Compound	Symmetry	System	measured	Method	Remark	Result
Ga1 Si1 Ti6	Pm-3, cubic	-	-	DFT (PBEsol)	-	polycrystalline Poisson's ratio ν (Hill average) 0.295; longitudinal sound velocity v_l (polycrystalline) 6.456 km s⁻¹; polycrystalline transverse sound velocity 3.479 km s⁻¹; θ_D from elastic constants 465.0 K
Mg6 S1 Se4 Te1	Cm, monoclinic	-	-	DFT (r2SCAN)	-	computed band gap 2.52 eV
Al4 S4 Se1 Te1	Imm2, orthorhombic	-	-	DFT (r2SCAN)	-	enthalpy of formation -1.12 eV per atom
Ge4 P4 Ru1	P1, triclinic	biaxially strained by -1.5% in the (001) plane	-	vdW-DF3-opt2	-	mean atomic volume 17.8 Å³/atom
Ga1 Mg1 Ni1 Ru1	F-43m, cubic	at the lattice parameters of RuNiZnGa	-	DFT (r2SCAN)	-	softest optical mode frequency at q = 0 (negative if unstable) 212.7 cm-1
As1 Ga4 P1 Sb2	P-4m2, tetragonal	-	-	DFT-LDA	-	Hill shear modulus 38.09 GPa; polycrystalline Young's modulus (Hill) 95.59 GPa; elastic constant C11 120.9 GPa; elastic constant C12 28.26 GPa; elastic constant C13 46.40 GPa; elastic constant C33 101.0 GPa
2H-YCuO₂	-	uniaxially strained by +1.6% along [0001]	-	DFT (PBEsol)	-	computed E_g (direct) 2.667 eV
Ge1 Ir3 La2	R-3m, rhombohedral	-	-	DFT (r2SCAN)	-	softest optical mode frequency at q = 0 (negative if unstable) 28.96 cm-1
Ag1 Mg4 Rh1	P4/mmm, tetragonal	at 1.5 gigapascals	-	MS-B86bl	-	mean atomic volume 17.9 Å³/atom
Pt7Ni2	P-31m	+0.8% biaxial strain in the (11-20) plane	-	MEAM (force field)	without LO-TO splitting	highest Γ-point phonon frequency 193 cm-1
La2 Sb1 Sc1 Te6	Cm, monoclinic	-	-	r²SCAN+D3(BJ)	doubtful	hole effective mass m_h* harmonically averaged over directions 1.026 mₑ
C1 Si1 Ti2	P6₃/mmc, hexagonal	biaxially strained by +0.5% in the (0001) plane	-	DFT (PBEsol)	-	softest optical mode frequency at q = 0 (negative if unstable) 121.7 cm-1
Cd2 Hg5 Te7	R3m, rhombohedral	-	-	DFT (PBEsol)	-	bulk elastic modulus 42 GPa
Na4Mg2Zn2Sb3As	Fmm2	-	-	DFT (PBEsol)	-	mean atomic volume 26.0 Å³/atom
C1 O3 Sr1	R3m, rhombohedral	-	C1 O3 Sr1 (Pnma): volume 12.84 Å³/atom (diffraction)	SCAN	-	mean atomic volume 12.7 Å³/atom
Cd2 Pb2 S1 Se3	Pm, monoclinic	-	-	DFT (PBEsol)	-	hole effective mass m_h* harmonically averaged over directions 0.419 mₑ; Hill shear modulus 24.84 GPa; polycrystalline Young's modulus (Hill) 65.93 GPa; polycrystalline Poisson's ratio ν (Hill average) 0.327; longitudinal sound velocity v_l (polycrystalline) 3.548 km s⁻¹
Ti2MoIr	Fm-3m	-	-	DFT (r2SCAN)	-	bulk elastic modulus 222 GPa
HgZn5S4Te2	R3	-	-	DFT (r2SCAN)	-	CBM effective mass 0.16 mₑ
Pd1 Sn1 Y1	P-62m, hexagonal	-	-	hybrid DFT (HSE06)	-	electronic density of states near the Fermi level (within about 0.2 eV) 0.288 states/eV per atom
Hf2 Mo1 N6 Ti3	P-3m1, trigonal	-	-	hybrid DFT (HSE06)	-	computed band gap 0.00 eV
B1 Ga1 Li2 O4	I-4, tetragonal	-	-	DFT (r2SCAN)	-	density ρ 3.701 g cm⁻³; average nearest-neighbour interatomic distance 1.655 Å; unit-cell edge length a 4.344 Å; cell parameter along the c axis 7.531 Å; mean first-shell distance at the O site 1.491 Å
Co2 Fe1 Ta2 V1	C2/m, monoclinic	-	-	WC	-	enthalpy of formation -0.29 eV per atom
chalcopyrite ZnSnAs₂	-	-	volume 25.04 Å³/atom (diffraction)	DFT (r2SCAN)	-	mean atomic volume 25.3 Å³/atom
Cu1 Ni5	P4/mmm, tetragonal	at the lattice parameters of Ni₅Ag	-	rVV10+SOC	-	net magnetic moment μ 0.47 μB per atom